DFT results

Formula, Space group, System, Theory, Remark, ε_s, measured
Na2HfTeO6, R-3, -, PBEsol, -, 25, -
post-perovskite MgGeO3, Cmcm, +1% biaxial strain in the (010) plane, PBEsol, -, 24, "unstrained MgGeO3 (Pbca): static permittivity 6.8 (polycrystal, microwave dielectric measurement)"
SnLu2MgO6, R-3, using the MgLa2SnO6 cell parameters, r2SCAN, -, 15, -
SrO2, Cmcm, uniaxial strain ε = +2.25% along [001], r2SCAN, -, 7, -
BeZn3O4, I-42m, -, PBEsol, -, 9, -
AlAgSTe, Cc, -, r2SCAN, -, 9, -
RbHI2, I4/mcm, -, PBEsol, -, 8, -
ordered MgSiP1.5As0.5, C2, -, r2SCAN, -, 10, -
ZnAgAsS4, I-4, -, r2SCAN, -, 9, -
Ag2HfCl2Br4, C2/m, -, r2SCAN, -, 10, -
Föppl-structure LiO, -, -, r2SCAN, -, 9, -
ordered Al0.75In0.25As, P-43m, at a pressure of 1.5 GPa, BLYP, doubtful, 13, -
Al2CaO4, Fd-3m, -, PBEsol, -, 10, -
cubic Hf3N4, I-43d, -, PBEsol, doubtful, 36, "Hf3N4 (amorphous): static permittivity 30 (film, grown by atomic layer deposition)"
GaLaO3, P63/mmc, -, r²SCAN+D3(BJ), -, 47, "GaLaO3 (distorted perovskite, Pnma): static permittivity 25"
BaSrO4, Cmmm, +1% biaxial strain in the (100) plane, PBEsol, doubtful: two programs disagree under PBEsol, 24, -